Simulation summary

| Crystal | Space group | Case | Method | Result | measured |
|---|---|---|---|---|---|
| Cu₂InGaO₄ | P3̄m1 | under uniaxial strain of +2.4% in the [11̄00] direction | PBE+U | electron band mass 0.41 m_e | - |
| ordered Sn₀.₂₅Ge₀.₇₅S | C2/m | -2% (001) biaxial strain | PBE0 | calculated band gap 0.00 eV | Sn0.25Ge0.75S (Pnma): band gap 1.4 eV (nanostructure, diffuse reflectance) |
| Al2AsSb | Cm | +0.8% biaxial strain in the (100) plane | DFT-PBEsol | cell parameter a 21.71 Å; b 4.226 Å; lattice parameter c 7.311 Å; crystallographic density Dx 3.953 g/cc; ⟨dNN⟩ 2.534 Å; shortest Sb–X distance (X in the first shell) 2.614 Å | - |
| ZrTi₂N₃ | Immm | - | MACE-MPA-0 (machine-learned potential) | volume 10.6 Å^3/atom | - |
| Ru3Co2Ni | Cmmm | - | PET-OMat-S (machine-learned potential) | incompressibility 234 GPa | - |
| ordered Ga₀.₂Al₀.₈P | I4̄m2 | -0.5% (001) biaxial strain | DFT-PBE | static dielectric constant κ 10.9 | - |
| ordered Ge₀.₇₅Si₀.₂₅ | P3m1 | under uniaxial strain of -2.4% in the [11̄00] direction | DFT-PBE | volume 22.6 Å^3/atom | - |
| SrSnS3 | R3m | - | DFT (LDA) | hole effective mass (harmonic mean over directions) 1.265 m_e | - |
| NiAs-type CrAs | P6₃/mmc | - | DFT (LDA) | electronic density of states near the Fermi level (within about 0.2 eV) 0.635 states/eV per atom; average Fermi velocity 3.597 10⁵ m/s; spin polarization near the Fermi level 22.53 %; largest single-site spin moment (m_max) 2.230 μB | CrAs (MnP type, Pnma): ordered moment 1.7 μB (for Cr, double-helical magnetic order) |
| CoCu₄O₅ | P3m1 | - | PET-OMat-S (machine-learned potential) | Voigt–Reuss–Hill shear modulus 19.09 GPa; VRH-averaged elastic modulus E 54.62 GPa; stiffness matrix element C11 152.4 GPa; stiffness matrix element C12 119.4 GPa; stiffness matrix element C13 107.8 GPa; stiffness matrix element C33 214.7 GPa | - |
| InGa₄AlP₆ | Cm | +1% (100) biaxial strain | DFT-PBEsol | cell parameter a 20.10 Å; b 3.924 Å; lattice parameter c 6.467 Å; crystallographic density Dx 3.949 g/cc; ⟨dNN⟩ 2.373 Å; shortest Ga–X distance (X in the first shell) 2.332 Å | - |
| Ga₆NAs₅ | P3m1 | - | MACE-MPA-0+D3(BJ) (machine-learned potential) | Voigt–Reuss–Hill shear modulus 28.24 GPa; VRH-averaged elastic modulus E 75.37 GPa; stiffness matrix element C11 110.5 GPa; stiffness matrix element C12 65.31 GPa; stiffness matrix element C13 47.06 GPa; stiffness matrix element C33 143.7 GPa | - |
| GaB₅As₆ | Pmm2 | under uniaxial strain of -3% in the [001] direction | GFN1-xTB (tight binding) | energy relative to the unstrained structure 7.483 meV per atom; applied uniaxial stress (σ > 0 for tension) -5.356 GPa | - |
| YGaN2 | P3m1 | on the lattice of InGaN2 | GW (G0W0@PBE) | calculated band gap 1.86 eV | - |
| Cu₂InGaSe₄ | I4̄2m | under uniaxial strain of +1.5% in the [001] direction | SevenNet-l3i5 (machine-learned potential) | energy relative to the unstrained structure 0.612 meV per atom; applied uniaxial stress (σ > 0 for tension) 0.565 GPa | - |
| Hf₃Mo₃Sn₂ | R32 | +1.2% (112̄0) biaxial strain | SevenNet-l3i5 (machine-learned potential) | energy relative to the unstrained structure 3.140 meV per atom; average in-plane normal stress (+ tensile, − compressive) 2.187 GPa | - |